YAg2Si2 (I4/mmm)
functional: optB88-vdW
remark: doubtful: it includes the strain energy of another functional's geometry
formation energy: -0.4 eV/atom

Cd4Hg3S6Se (R3m), at 1 gigapascals
functional: GAM
computed band gap: 0.0 eV

SnZrSi2O7 (C2)
functional: HSE
computed smallest direct gap: 4.189 eV

cadmium cobalt phosphide (CdCo2P2) (I4/mmm)
functional: HSE
density of states within about 0.2 eV of the Fermi level: 0.292 states/eV per atom
shear modulus (Hill average): 60.49 GPa
Young's modulus (Hill average): 163.1 GPa
elastic constant C11: 262.3 GPa
elastic constant C12: 126.3 GPa
elastic constant C13: 137.4 GPa

Zr3SeS5 (R3)
functional: PET-OMat-S+D3(BJ) (machine-learned potential)
formation energy: -1.6 eV/atom

intermetallic Y3In (P4/mmm)
functional: PET-OMat-S (machine-learned potential)
volume: 30 Å³/atom

TiN (P-62m), on the lattice of TiO
functional: HISS
lowest optical phonon at the zone centre (negative if imaginary): 207.0 cm⁻¹

intermetallic Hf3Co2Cu (P4/mmm)
functional: GGA-PBEsol
volume: 15 Å³/atom

zinc phosphide (Zn2P) (Fm-3m)
functional: r²SCAN
formation energy: 0.1 eV/atom

Ga4AlN4Sb (Imm2)
functional: HSE
computed band gap: 0.0 eV

GeSi2 (P-3m1), (0001) plane strained biaxially by +1%, remaining dimensions unchanged
functional: r2SCANh
computed smallest direct gap: 1.779 eV

Rh4Ni (Immm)
functional: GGA-PBEsol
volume: 13 Å³/atom

LaN (I-43m)
functional: GGA-PBEsol
volume: 28 Å³/atom
expt.: LaN (Fm-3m): volume 18.30 Å³/atom (diffraction)

AgIrS2 (P-3m1)
functional: rev-vdW-DF2
hole mass (harmonic mean over directions): 0.381 m_e
shear modulus (Hill average): 13.79 GPa
Young's modulus (Hill average): 39.65 GPa
elastic constant C11: 172.8 GPa
elastic constant C12: 82.25 GPa

MoO3 (P63)
functional: r²SCAN
lattice constant a: 4.936 Å
lattice constant c: 4.629 Å
density: 4.894 g/cm³
mean distance to the nearest neighbour: 1.758 Å
shortest distance from Mo to its first shell of neighbours: 1.758 Å
longest distance from Mo to its first shell of neighbours: 1.758 Å
expt.: MoO3 (orthorhombic, Pnma): density 4.69 g/cm³

PbSnSSe (P2/m), ε_biax = +1.6% in the (010) plane
functional: MACE-MPA-0 (machine-learned potential)
remark: without LO-TO splitting
highest zone-center phonon: 196 cm-1